Computed values

LaAlTa2O8 (Cm) / revPBE0 / theoretical widest gap near the Fermi level 5.750 eV / theoretical gap between filled and empty levels 5.750 eV
ordered In₀.₂₅Ga₀.₇₅Sb (Pm, no. 6) / HSE06 hybrid DFT / theoretical widest gap near the Fermi level 0.277 eV / theoretical gap between filled and empty levels 0.277 eV; vs measured: In0.25Ga0.75Sb (alloy, F-43m): band gap = 0.5 eV (polycrystal, 300 K, electrical and optical)
M-type LuTaO4 (C2/c), Co substituting for Ta, 1 in 4 / CAM-B3LYP / theoretical widest gap near the Fermi level 5.098 eV / theoretical gap between filled and empty levels 5.098 eV / net spin moment of the cell 2 μB / largest spin moment on one atom 0.660 μB
MgCd6ZnSe8 (P-42m), Sb substituting for Se (next to 3 Cd and 1 Mg), 1 in 16 / DFT (PBEsol) (remark: doubtful) / theoretical widest gap near the Fermi level 0.310 eV
orthorhombic AgCNS (Pnnm, no. 58), Te_Ag, substitution level 1/8 / HSE06 hybrid DFT / theoretical widest gap near the Fermi level 2.187 eV / theoretical gap between filled and empty levels 0.894 eV / net spin moment of the cell 1 μB / largest spin moment on one atom 0.383 μB; vs measured: AgCNS (C2/c): band gap = 3.4 eV (powder, nanostructure, diffuse reflectance)
wurtzite magnesium telluride / HSE06 hybrid DFT / theoretical widest gap near the Fermi level 3.304 eV / theoretical gap between filled and empty levels 3.304 eV; vs measured: band gap = 3.49 eV (β, wurtzite, direct)
ordered In₀.₂₅Al₀.₇₅Te (P6₃mc, no. 186) / PBE0-1/3 / theoretical widest gap near the Fermi level 2.418 eV / theoretical gap between filled and empty levels 2.418 eV
ZnIn₆SiN₈ (P-42m, no. 111), Sn_Si, substitution level 1/4 / HSE06 hybrid DFT / theoretical widest gap near the Fermi level 0.817 eV / theoretical gap between filled and empty levels 0.817 eV
ordered In₁.₅Ga₀.₅O₃ (R-3, no. 148), Sn_Ga (site 1 of 2), substitution level 1/4 / r2SCAN meta-GGA / theoretical widest gap near the Fermi level 1.748 eV / theoretical gap between filled and empty levels 0.000 eV
Rb2MgZn2Se4 (C2/m) / HSE06 hybrid DFT / theoretical widest gap near the Fermi level 2.912 eV / theoretical gap between filled and empty levels 2.912 eV
ordered Sn₀.₂Ge₀.₄Si₀.₄ (P-1, no. 2), Pb_Sn, substitution level 1/6 / mBJ / theoretical widest gap near the Fermi level 0.568 eV / theoretical gap between filled and empty levels 0.568 eV
Ge₅Si₇ (P2, no. 3), Ga_Ge (site 1 of 3), substitution level 1/10 / DFT (PBEsol) / theoretical widest gap near the Fermi level 0.293 eV / theoretical gap between filled and empty levels 0.000 eV
Rb3AuI2 (I4/mmm), neutral Rb vacancy (next to 1 Au and 5 I), 30-atom cell / SCAN0 / theoretical widest gap near the Fermi level 3.136 eV / net spin moment of the cell 1 μB / largest spin moment on one atom 0.392 μB
hexagonal lanthanum(III) oxide (P-3m1, no. 164), Oᵢ×, calculated in a cell of 30 atoms / RS-DDH / theoretical widest gap near the Fermi level 5.628 eV / theoretical gap between filled and empty levels 5.628 eV; vs measured: undoped La2O3 (P-3m1): band gap = 5.4 eV
delafossite CuGaO2 (R-3m) / optB88-vdW / theoretical widest gap near the Fermi level 1.070 eV / theoretical gap between filled and empty levels 1.070 eV; vs measured: band gap = 2.55 eV (powder, optical absorption)
Ba₂AlNbO₆ (barium aluminum niobate) (P4/mmm, no. 123), Alᵢ×, calculated in a cell of 30 atoms / TASK (remark: doubtful: the moment doesn't fit the electron count, so bands are partly filled on this k-mesh) / theoretical widest gap near the Fermi level 1.571 eV / theoretical gap between filled and empty levels 0.000 eV